First-principles data

Ba$_2$BiTaO$_6$ (R$\bar{3}$, #148) (at a pressure of 5 GPa) was studied in r2SCAN, where its average volume per atom equals 15.2 Å^3/atom.
Within r2SCAN, BaSr3Mg2P4 (Cm) is found to have an average volume per atom of 27.9 Å^3/atom.
Within r2SCAN, MgCd$_4$ZnSe$_6$ (P3m1, #156) is found to have an average volume per atom of 27.4 Å^3/atom.
Within PET-MAD-S 1.6 (machine-learned potential), Cu$_3$TaS$_2$Te$_2$ (Cmm2, #35) is found to have an average volume per atom of 23.6 Å^3/atom.
KGaH2 (Cmcm) was studied in PET-OMAD-S (machine-learned potential), where its average volume per atom equals 17.7 Å^3/atom.
Within vdW-DF3-opt1, NbCuZn (P$\bar{6}$m2, #187) is found to have an average volume per atom of 14.1 Å^3/atom.
MnPdNi$_2$ (P4/mmm, #123) was studied in PBEsol, where its average volume per atom equals 12.0 Å^3/atom.
Within LDA, Na$_3$LaO$_3$ (Pm$\bar{3}$m, #221) is found to have an average volume per atom of 15.7 Å^3/atom.
Within MACE-MPA-0 (machine-learned potential), Pt$_4$Pd$_6$LiAu (I4/mmm, #139) is found to have an average volume per atom of 15.5 Å^3/atom.
Within HSE06, ZrPd2Au (Fmmm) is found to have an average volume per atom of 16.6 Å^3/atom.
Fr2RhF5 (P4/mmm) was studied in rMS-RPBEl, where its average volume per atom equals 25.5 Å^3/atom.
Within OFR2, L12 MnPt3 (Pm-3m) (-1% biaxial strain in the (111) plane) is found to have an average volume per atom of 14.5 Å^3/atom. Experiment gives unstrained MnPt3 (Pm-3m) a volume of 14.83 Å³/atom (diffraction).
YTlSe$_3$ (R3m, #160) was studied in MACE-MPA-0+D3(BJ) (machine-learned potential), where its average volume per atom equals 29.0 Å^3/atom.
Within PET-OMat-S (machine-learned potential), Sc$_2$SbSe (R$\bar{3}$m, #166) is found to have an average volume per atom of 23.0 Å^3/atom.
NiCu$_2$Zn (P4/mmm, #123) was studied in r2SCAN+rVV10, where its average volume per atom equals 11.4 Å^3/atom. Measurements on it find a volume of 12.01 Å³/atom (diffraction).
TiCuAl (Imma, #74) was studied in SOGGA, where its average volume per atom equals 14.2 Å^3/atom.
Within HSE06, double perovskite Sr$_2$AlTaO$_6$ (at a pressure of 8 GPa) is found to have an average volume per atom of 11.3 Å^3/atom.
Within revTPSS, antifluorite Mg$_2$Si (at a pressure of 3 GPa) is found to have an average volume per atom of 20.2 Å^3/atom. In the lab, Mg2Si (Fm-3m) at ambient pressure shows a volume of 21.34 Å³/atom (diffraction).
Within r2SCAN, Na$_2$Mg$_2$PAs (P4mm, #99) is found to have an average volume per atom of 21.9 Å^3/atom.
alpha-cristobalite SiO$_2$ ((001) biaxial strain, ε = +0.5%) was studied in Tersoff (force field), where its average volume per atom equals 15.4 Å^3/atom. When unstrained SiO2 (P41212) is measured, the volume is 14.11 Å³/atom (10 K, diffraction).
CaNiF$_6$ (R$\bar{3}$, #148) was studied in r2SCAN, where its average volume per atom equals 12.8 Å^3/atom.
C$_2$BrNO (P$\bar{1}$, #2) (at a pressure of 3 GPa) was studied in rVV10, where its average volume per atom equals 15.4 Å^3/atom.
Within PBEsol, Si$_{11}$C (P3m1, #156) is found to have an average volume per atom of 18.4 Å^3/atom.
Within TPSS, RbNaCdTe$_2$ (I$\bar{4}$m2, #119) is found to have an average volume per atom of 36.1 Å^3/atom.